Simulation summary

compound & space group & method & result & experiment \\
\hline
Ti2V11Al3 & Pm-3m & r2SCAN & theoretical smallest direct gap 0.36 eV & - \\
Rb6Ba2CaI12 & R-3 & r2SCAN & K0 11 GPa & - \\
NaBaB11C & Imm2 & r²SCAN+rVV10 & theoretical density 3.34 g cm⁻³; cohesive energy Ec 6.05 eV per atom & - \\
Mg3MnScN4 & P21/m & HSE06 & theoretical smallest direct gap 1.55 eV; theoretical density 3.63 g cm⁻³ & - \\
Ti11MnO4 (titanium manganese oxide) & P6_3/mmc & r2SCAN & maximum atomic magnetic moment μ_max 3.67 Bohr magnetons; magnetisation μ0M 0.00 T; abs((N_↑ − N_↓)/(N_↑ + N_↓)) at EF 0.00 %; min(E_non-FM) − EFM -44 meV per magnetic atom & - \\
MoH2F8 & P1 & HSE06 & theoretical band gap Eg 5.4 eV & - \\
intermetallic SrTa3Au & I4mm & r2SCAN & mean atomic volume 23 Å³ per atom & - \\
Zr2AlSb2 & P4/nmm & r²SCAN+rVV10 & net spin moment 0.0 μB/atom & - \\
Sr2CuNiCoFeN4 & P2_1/m & r2SCAN & maximum atomic magnetic moment μ_max 1.89 Bohr magnetons; magnetisation μ0M 0.00 T & - \\
MgMn2O4 & I41/amd & r²SCAN+U & net spin moment 0.0 μB/atom & MgMn2O4 (phase not stated): saturation moment per atom = 0.029 μB (4.2 K, approximate) \\
TiCu3Si3 & C2/m & r2SCAN & mean atomic volume 13 Å³ per atom & - \\
B-phase vanadium(IV) oxide & - & r2SCAN & magnetisation μ0M 0.34 T; abs((N_↑ − N_↓)/(N_↑ + N_↓)) at EF 100 %; min(E_non-FM) − EFM 10 meV per magnetic atom & - \\
delafossite CuScO2 & R-3m & HSE06 & theoretical band gap Eg 3.6 eV & optical gap = 3.88 eV (3-layer polytype, powder, UV-vis absorption spectra) \\
ordered Ba0.5Ca0.5Si2 & Pnma & LAK & formation energy -0.3 eV per atom & - \\
Sr5P2O2 & Ima2 & r²SCAN+rVV10 & net spin moment 0.0 μB/atom & - \\
vanadium hemicarbide (V2C) & Pbcn & r2SCAN & formation energy -0.6 eV per atom & V2C (phase not stated): formation enthalpy = -147.5 kJ/mol (298 K) \\